{"compound": "Fe2Pt2Ga", "space_group": "C2/m", "method": "PBEsol+SOC", "electronic density of states near the Fermi level (within about 0.4 eV) [states/eV per atom]": 0.782, "largest local spin magnetic moment μ_spin [μB]": 2.621, "maximum magnitude of the site-projected orbital moment [μB]": 0.042}
{"compound": "MgMn5SSe5", "space_group": "Cm", "method": "N12", "remark": "not the ground state", "magnetic moment [μB/atom]": 1.55}
{"compound": "wurtzite InSb", "space_group": "P63mc", "system": "-0.75% uniaxial strain along [0001]", "method": "r2SCAN+D4+SOC", "energy difference ΔE with respect to the unstrained lattice [meV/atom]": 0.499, "applied uniaxial stress (σ > 0 for tension) [GPa]": -0.604}
{"compound": "Sr₂Ir₂GaSi", "space_group": "P4mm", "method": "r2SCAN", "E_f [eV per atom]": -0.72}
{"compound": "InTe", "space_group": "Fm-3m", "system": "-3% uniaxial strain along [111]", "lab value": "unstrained InTe (Fm-3m): volume = 29.22 Å³/atom (diffraction)", "method": "MS2", "volume per atom [Å3/atom]": 28.9}
{"compound": "CdNbPt2", "space_group": "P4/mmm", "method": "HSE06", "bulk modulus B [GPa]": 185}
{"compound": "ordered LaIn₀.₅Ga₀.₅", "space_group": "P4/mmm", "method": "r2SCAN+D3(BJ)", "volume per atom [Å3/atom]": 28.3}
{"compound": "Cu₂HfS₃", "space_group": "C2/m", "method": "r2SCAN", "minimum optical phonon frequency ω_min at the Γ point (imaginary modes negative) [cm-1]": -35.90}